First-principles data

Formula; Space group; Method; Result; measured
BeZnSe₂; Pmn2₁, #31; hybrid DFT (HSE06); "computed min. direct gap 3.37 eV; computed band gap including spin-orbit coupling 3.29 eV"; -
BaCaCdP2; Cmc21; r2SCAN+rVV10; computed min. direct gap 1.35 eV; -
Bi₃Te₂S; P3̄m1, #164; hybrid DFT (HSE06); "computed min. direct gap 0.16 eV; computed band gap including spin-orbit coupling 0.05 eV; computed lowest direct energy gap with spin–orbit effects 0.05 eV"; -
CaP2O6; P21/c; hybrid DFT (HSE06); "computed min. direct gap 7.59 eV; computed band gap including spin-orbit coupling 7.56 eV"; -
NpTl₂O₄; I4/mmm, #139; r2SCAN+U; "computed min. direct gap 1.75 eV; computed band gap including spin-orbit coupling 1.18 eV"; -
Am₃Cs₂O₆; C2/m, #12; hybrid DFT (HSE06); computed min. direct gap 0.45 eV; -
BiMnB₂O₆; P1̄, #2; hybrid DFT (HSE06); "computed min. direct gap 2.61 eV; computed band gap including spin-orbit coupling 2.31 eV"; -
C₁₀H₆N₂S₃; P2₁, #4; hybrid DFT (HSE06); "computed min. direct gap 3.13 eV; computed band gap including spin-orbit coupling 2.61 eV"; -
cubic Si₃N₄; -; hybrid DFT (HSE06); "computed min. direct gap 4.79 eV; computed band gap including spin-orbit coupling 4.75 eV"; band gap 4.8 eV (c (cubic)), band gap 5.05 eV
PdBi₂SrO₆; R3, #146; DFT (r2SCAN); "computed min. direct gap 1.36 eV; computed band gap including spin-orbit coupling 1.23 eV"; -
LiCe2MnS5; Cmc21; hybrid DFT (HSE06); computed min. direct gap 0.83 eV; -
Cr4O7; P-1; hybrid DFT (HSE06); computed min. direct gap 0.33 eV; -
YSeO₃Cl; Pnma, #62; hybrid DFT (HSE06); "computed min. direct gap 6.10 eV; computed band gap including spin-orbit coupling 6.02 eV"; -
NiN₂S₂; C2/m, #12; hybrid DFT (HSE06); "computed min. direct gap 1.56 eV; computed band gap including spin-orbit coupling 1.07 eV"; -
TiGe₂O₆; C2/c, #15; GW (G₀W₀@r2SCAN); "computed min. direct gap 6.03 eV; quasiparticle weight at the valence band maximum 0.76; Z factor at the conduction band edge 0.75; computed band gap including spin-orbit coupling 5.98 eV; computed lowest direct energy gap with spin–orbit effects 6.03 eV"; -
Pu₂InBa₃O₉; P1, #1; r2SCAN+U; "computed min. direct gap 1.32 eV; computed band gap including spin-orbit coupling 1.27 eV"; -